LAK gives MnZr2Mg2 [I4/mmm] (-3% uniaxial strain along [110]) a D(E) averaged from about 0.2 eV below to about 0.2 eV above EF of 0.654 states/eV per atom.
EAM (force field) gives Pd4Ag5 [Immm] (+3% biaxial strain in the (100) plane) a volume of 16.4 Å³ per atom.
PET-OMAD-S (machine-learned potential) gives Al3B5N5As3 [P3m1] an elastic constant C11 of 269.5 GPa, an elastic constant C12 of 146.0 GPa, an elastic constant C13 of 47.34 GPa, an elastic constant C33 of 292.2 GPa and an elastic constant C44 of -145.6 GPa.
DFT-HSE06 gives W3Ti2Ta3 [Immm] (+1.6% uniaxial strain along [001]) a computed electronic band gap of 0.00 eV.
DFT-r2SCAN predicts that Cs2ZnGeSe4 [P4/nbm] has a harmonic mean of the directional hole effective masses of 0.755 m_e.
HISS gives cubic niobium-tin (+0.8% uniaxial strain along [001]) a computed electronic band gap of 0.00 eV. In experiments on unstrained Nb3Sn (A15, Pm-3n), the band gap is 0 eV (a metal, no gap).
DFT-r2SCAN predicts that Ba2SrZr2HfO9 [P-3m1] (remark: doubtful) has a harmonic mean of the directional hole effective masses of 1.265 m_e.
HLE16 gives Cu2B2S3Se [Pc] (+3% uniaxial strain along [100], other dimensions held) a computed electronic band gap of 2.73 eV.
DFT-r2SCAN gives ZnMgO2 [Pm] an energy per atom referenced to the Pna21 structure of 0.77 meV/atom.
DFT-PBEsol predicts that CaC2-type strontium carbide has a volume of 18.5 Å³ per atom. As measured, it has a volume of 19.09 Å³/atom (diffraction).
AM05 gives AlCuNiIr [P4mm] a D(E) averaged from about 0.2 eV below to about 0.2 eV above EF of 0.691 states/eV per atom and an average Fermi velocity of 3.093 10⁵ m/s.
DFT (LDA) predicts that PbAl2BaO6 [R-3] has a volume of 14.5 Å³ per atom.
rMS-RPBEl gives P2TeSeS [C2/m] a harmonic mean of the directional hole effective masses of 0.427 m_e.
DFT-r2SCAN predicts that WGd2O6 [I-42m] has a net magnetic moment μ of 1.56 μ_B/atom.
r2SCAN+D3(BJ) gives PtNO2F6 [Cmmm] (-0.8% uniaxial strain along [010]) a D(E) averaged from about 0.2 eV below to about 0.2 eV above EF of 0.545 states/eV per atom, a spin polarisation near the Fermi level of -94.10 %, a largest on-site spin moment of 0.479 Bohr magnetons, an E_strain of 0.137 meV/atom and a σ_uniaxial (tensile > 0) of -0.303 GPa.
DFT-PBEsol predicts that Ba2Ni4In3Ga [P-4m2] has an E_form of -0.19 eV atom⁻¹.